Computed values

compound; space group; system; experiment; functional; remark; result
Al6NiRu5; P4/mmm; -; -; r2SCAN; -; N(E) within ~0.4 eV of EF 0.631 states/eV per atom
Pd6GeSi2; P-6; -; -; PBEsol; -; K0 191 GPa
PbHfO3 (lead hafnate); Ima2; -; PbHfO3 (Pbam): volume = 14.10 Å³/atom (100 K, diffraction); MACE-MPA-0 (machine-learned potential); -; cell volume per atom 15.8 Å3/atom
InCu2BTe2Se2; P1; -; -; HSE06; -; cell volume per atom 23.3 Å3/atom
Sn3C5; P-43m; -; -; PBEsol; without LO-TO splitting; highest optical phonon frequency at Γ 677 cm⁻¹
Al4GaInN4P2; Cm; -; -; r2SCAN; -; cell volume per atom 14.4 Å3/atom
Na5PS; P4/mmm; -; -; PBEsol+D3; doubtful; directionally averaged hole effective mass (harmonic mean) 0.682 mₑ
TaRb2SBr5; I4mm; -; -; PBEsol; doubtful; directionally averaged hole effective mass (harmonic mean) 1.210 mₑ
Hg3Cd5S5Se3; P3m1; on the lattice of Hg3Zn5S5Se3; -; r2SCAN; without LO-TO splitting; highest optical phonon frequency at Γ 353 cm⁻¹
MgYCo4; F-43m; -; -; PBEsol+DMFT; -; "largest local d moment surviving at long times in the paramagnet 0.521 μ_B; largest instantaneous d-shell moment m_inst 1.501 μ_B; quasiparticle mass enhancement 1.932"
TiWSi2; P21/m; -; -; HSE06; -; cell volume per atom 14.3 Å3/atom
CuAsS; Pmn21; -; -; PBEsol; without LO-TO splitting; highest optical phonon frequency at Γ 347 cm⁻¹
PtPdSr2H8; C2/m; -; -; r2SCAN; -; E_form -0.54 eV per atom
GaNi2Ag; P4/mmm; -; -; PBEsol; doubtful; mean Fermi speed 3.348 10⁵ m/s
YIn2Te2S2; Cm; -; -; HSE06; -; E_form -0.92 eV per atom
ZnCdSi2As4; I-4; +2% biaxial strain in the (100) plane, other dimensions held; -; PBE0; without LO-TO splitting; highest optical phonon frequency at Γ 383 cm⁻¹
Ag4Cl3Br; Pm-3m; -; -; PBEsol; -; calculated bandgap 0.48 eV
SnSi11; P-4m2; on the lattice of GeSi11; -; HSEsol; -; calculated lowest direct bandgap 0.719 eV
Ga2PtCuSr; I-4m2; -; -; PET-OMat-S (machine-learned potential); -; softest optical mode frequency at q = 0 (negative if unstable) 16.84 cm⁻¹
PbAuPr; P63mc; -; -; r2SCAN; doubtful: the cell isn't fully relaxed; E_form -0.87 eV per atom
AlPS2TeSe; P1; 2 + 2 superlattice; -; GW (G₀W₀@HSE06); -; calculated bandgap 2.52 eV
Ta2NbC3; Immm; -; -; HSE06; -; N(E) within ~0.2 eV of EF 0.261 states/eV per atom
In2AlMgSr2; Cm; +2.25% uniaxial strain along [010], other dimensions held; -; r2SCAN; without LO-TO splitting; highest optical phonon frequency at Γ 226 cm⁻¹
Hf2TaWS4Se4; C2/m; -; -; r²SCAN+D3(BJ); -; N(E) within ~0.4 eV of EF 0.435 states/eV per atom